Within AM05, PbSrTi2O6 (#225) (-2% uniaxial strain along [001]) is found to have a calculated bandgap energy of 1.84 eV. As measured, Pb0.5Sr0.5TiO3 (alloy) has an optical gap of 3.55 eV (film). Within DFT-PBE, CaGa4O7 (#15) (+1% biaxial strain in the (001) plane) is found to have a unit cell dimension a of 13.41 Å, a unit-cell edge length b of 9.315 Å, a lattice constant c of 5.649 Å, a mass density of 4.200 g/cc, an avg. NN distance rNN of 1.896 Å and a shortest Ca–X distance (X in the first shell) of 2.341 Å. Na3Cl2Br (P-6m2) (-3% biaxial strain in the (0001) plane) was studied in SevenNet-0 (machine-learned potential), where its total energy per atom referenced to zero strain equals 7.142 meV per atom and its average in-plane stress (tensile positive) equals -1.651 GPa. 3R-MoSSe (#160) (-2% biaxial strain in the (0001) plane) was studied in GLLB-SC, where its calculated bandgap energy equals 1.18 eV. When MoSSe (P3m1) is measured, the band gap is 1.96 eV (film, 1 layer, 13 K, scanning tunnelling spectroscopy).